Simulation summary

PBEsol+DMFT gives trigonal MoNbSi$_2$C$_4$ (space group #156) a calculated E$_g$ of 0.0 eV.

r²SCAN predicts that rhombohedral Cd$_4$PbSe$_5$ (space group #160) has a calculated E$_g$ of 1.2 eV.

r²SCAN predicts that a 2D form of arsenic triselenide (As$_2$Se$_3$) (+1.2% biaxial strain in its plane) has a calculated E$_g$ of 0.7 eV.

BLYP gives orthorhombic SiGe (space group #51) a calculated E$_g$ of 0.1 eV. When Si0.5Ge0.5 (alloy, amorphous) is measured, the optical gap is 1.43 eV (film, hydrogenated a-Si,Ge:H, about 50 at.% Ge, magnetron sputtered, Tauc plot).

HSE gives orthorhombic PbSnGe$_4$Si$_{10}$ (space group #38) (-0.75% biaxial strain in the (010) plane) a calculated E$_g$ of 0.9 eV.

r²SCAN predicts that NbPt3 (space group Pmmn) has a calculated E$_g$ of 0.0 eV.

LDA gives tetragonal SnInAgTe$_4$ (space group #82) a calculated E$_g$ of 0.5 eV.

LDA+U predicts that tetragonal Al$_5$CoGd (space group #123) has a calculated E$_g$ of 0.0 eV.

GGA-PBEsol gives TaPt7 (space group Fm-3m) a calculated E$_g$ of 0.0 eV.

HSE predicts that ReRu3 (space group P63/mmc) has a calculated E$_g$ of 0.0 eV.

BEEF-vdW predicts that rhombohedral Be$_5$Cd$_3$Te$_8$ (space group #160) has a calculated E$_g$ of 1.2 eV.

MS-PBEl gives Nb5Zn (space group P4/mmm) a calculated E$_g$ of 0.0 eV.

SOGGA11-X gives tetragonal OsLiCsO$_4$ (space group #82) a calculated E$_g$ of 4.1 eV.

HSEsol+SOC gives tetragonal Sn$_2$Ag$_6$Ca (space group #123) a calculated E$_g$ of 0.0 eV.

HSE gives rhombohedral GeSb$_6$S$_{10}$ (space group #166) (at 1.5 GPa) a calculated E$_g$ of 0.6 eV.

GFN1-xTB (tight binding) gives tetragonal Nb$_5$Se$_4$ (space group #87) (+1.5% uniaxial strain along [100]) a calculated E$_g$ of 0.0 eV. When unstrained Nb5Se4 (I4/m) is measured, the band gap is 0 eV (a metal, no gap).

HSE gives A15 trimolybdenum silicide (space group #223) a calculated E$_g$ of 0.0 eV. Experimentally, Mo3Si (Pm-3n) has a band gap of 0 eV (a metal, no gap).

DSH predicts that C6H22F4N2Sn (space group P-1) has a calculated E$_g$ of 9.3 eV.

QSGW predicts that rhombohedral AlInO$_3$ (space group #161) (-2% biaxial strain in the (10-10) plane) has a calculated E$_g$ of 5.5 eV.

HSE gives CoSn2Si2 (space group C2/m) a calculated E$_g$ of 0.0 eV.

HSE gives monoclinic Cu$_4$PbSrO$_6$ (space group #12) a calculated E$_g$ of 0.0 eV.

DD-RSH-CAM gives rock-salt potassium bromide (space group #225) (+3% uniaxial strain along [111]) a calculated E$_g$ of 7.6 eV. Experiment gives unstrained KBr (Fm-3m) a band gap of 7.3 eV (threshold of recombination-luminescence excitation).

r²SCAN gives triclinic AlGaHgSe$_3$Te (space group #1) a calculated E$_g$ of 1.5 eV.

M05 predicts that monoclinic C$_6$H$_{16}$I$_2$N$_2$Pd (space group #15) has a calculated E$_g$ of 3.5 eV.